First-principles data

Calculations on a zincblende HgTe(110) slab (d_slab = 11.5 Å) with PW91 yield a computed direct band gap of 0.442 eV. Experimentally, bulk HgTe (F-43m) has a band gap of 0 eV (a semimetal, at an unstated temperature).
Calculations on a two-dimensional structure of monoclinic ordered HfSnSe1.5S2.5 in Cm (1 layer thick) with HSEsol yield a computed direct band gap of 0.774 eV.
With r2SCAN, we obtain for a thortveitite-type Cd2V2O7(110) slab (d_slab = 5.5 Å) a computed direct band gap of 2.983 eV.
With HSE06@PBE, we obtain for a two-dimensional structure of hexagonal C1 Ge1 in P63/mmc (2L) a computed direct band gap of 1.819 eV.
With LDA, we obtain for the (0001) surface of beta-Ge3N4 in P63/m (4.7 Å film) a computed direct band gap of 0.338 eV.
With HSE06@PBE, we obtain for an ilmenite-type MgGeO3(11-20) slab (d_slab = 9.9 Å) a computed direct band gap of 4.364 eV. In experiments on bulk MgGeO3 (Pbca), the optical gap is 5.68 eV (polycrystal, 295 K, diffuse reflectance).
With GLLB-SC, we obtain for a rhombohedral ordered Mg0.5Hg0.5Se0.5Te0.5(11-20) slab in R3m (d_slab = 4.4 Å) a computed direct band gap of 3.553 eV.
With HSE06, we obtain for a hexagonal gallium vanadium carbide GaVC2(11-20) slab in P63mc (d_slab = 5.0 Å) a computed direct band gap of 1.155 eV.
With PBE, we obtain for a trigonal C1 S1 Sc2(11-20) slab in P3m1 (d_slab = 5.6 Å) a computed direct band gap of 1.038 eV.
With r2SCAN+rVV10, we obtain for a (010)-oriented surface of mohite (Cu2SnS3) (d_slab = 5.7 Å) (remark: doubtful: the gap is so narrow that the bands may be crossed or inverted) a computed direct band gap of 0.511 eV.
With HSE06@PBE, we obtain for the (11-20) surface of MgCdTe2 in P3m1 (9.1 Å film) a computed direct band gap of 2.809 eV.
Calculations on a tetragonal Bi1 Nb1 O8 Si2(100) slab in I-4m2 (d_slab = 3.4 Å) with PBE0@PBE yield a computed direct band gap of 3.801 eV.
With PBE0@PBE, we obtain for an orthorhombic ordered In0.4Al0.6As(100) slab in Imm2 (d_slab = 6.2 Å) a computed direct band gap of 1.768 eV.
Calculations on a two-dimensional structure of 10H-PbI2 (2L) with PBEsol yield a computed direct band gap of 2.404 eV. In experiments on PbI2 (R-3m), the band gap is 2.8 eV (film, 2 layers, scanning tunnelling spectroscopy).
Calculations on a two-dimensional structure of rhombohedral cadmium iodide CdI2 in R3m (1 layer thick) with r2SCAN+rVV10 yield a computed direct band gap of 3.086 eV. Experimentally, CdI2 (P63mc) has a smallest direct gap of 3.8 eV (at an unstated temperature, by optical reflectivity, on a single crystal).
With HSE06@PBE, we obtain for a two-dimensional structure of rhombohedral hafnium zirconium selenide Hf2ZrSe6 in R-3 (2L) a computed direct band gap of 2.100 eV.
Calculations on α-cristobalite SiO2 with HSE06@PBE yield a computed direct band gap of 7.569 eV. In the lab, SiO2 (P42/mnm) shows an optical gap of 8.75 eV (single crystal, 290 K, optical absorption threshold).
Calculations on a hexagonal barium sulfide BaS(11-20) slab in P63/mmc (d_slab = 6.6 Å) with r2SCAN yield a computed direct band gap of 1.960 eV. Measurements on bulk BaS (NaCl structure, Fm-3m) find a smallest direct gap of 3.94 eV (2 K, at X).
With PBE0@PBE, we obtain for wurtzite ZnS in P63mc a computed direct band gap of 3.958 eV. When it is measured, the band gap is 3.91 eV (2H, 2 K, gap at Gamma).
Calculations on a two-dimensional structure of orthorhombic S1 Se1 Sn1 in Pmn21 (2L) with GLLB-SC yield a computed direct band gap of 1.750 eV.
With HSE06@PBE, we obtain for a monoclinic InGaO3(100) slab in C2/m (d_slab = 12.9 Å) (remark: doubtful: differences from other cells or methods may come from unequal k-meshes, smearings or other settings) a computed direct band gap of 3.163 eV. In the lab, bulk InGaO3 (β-Ga2O3 type, C2/m) shows a band gap of 3.3 eV (approximate).
With HSE06@PBE, we obtain for a (110) film of InP (about 8 Å thick, with N for the outermost P) a computed direct band gap of 0.323 eV.
With PBE0@PBE, we obtain for a cubic Cs3AlF6(110) slab (d_slab = 13.0 Å) a computed direct band gap of 7.690 eV.
Calculations on a rhombohedral ordered In0.5Al0.5Sb(11-20) slab in R3m (d_slab = 9.1 Å) with PBE0@PBE yield a computed direct band gap of 2.130 eV.
Calculations on the (11-20) surface of InAlPSb in R3m (4.2 Å film) with PBEsol yield a computed direct band gap of 1.643 eV.
With HSE06@PBE, we obtain for a tetragonal ordered Ga0.8Al0.2N(100) slab in I-4 (d_slab = 10.6 Å) a computed direct band gap of 0.595 eV. Measurements on Ga0.8Al0.2N (alloy, P63mc) find an optical gap of 3.88 eV (film, n-type, on sapphire, from transmission cut-off near 320 nm, nominal composition, optical transmission).
Calculations on the (010) surface of InTe in C2/m (4.5 Å film) with PBEsol yield a computed direct band gap of 0.954 eV. Measurements on bulk InTe (I4/mcm) find a band gap of 0.22 eV (polycrystal, optical absorption).
Calculations on the (110) surface of LiZnP in F-43m (18.3 Å film) with PBE0@PBE yield a computed direct band gap of 2.827 eV.
Calculations on rhombohedral Bi2 Ge1 Te4 in R-3m with LDA yield a computed direct band gap of 0.470 eV. In experiments on it, the band gap is 0.18 eV.
With HSE03, we obtain for orthorhombic Sb2 Te3 in Pnma a computed direct band gap of 0.618 eV.
With HSE06@PBE, we obtain for K2NiF4-type Ba2ZrO4 a computed direct band gap of 5.137 eV.
Calculations on a trigonal ordered Hg0.5Zn0.5Se(11-20) slab in P3m1 (d_slab = 4.1 Å) with HSE06 yield a computed direct band gap of 2.885 eV.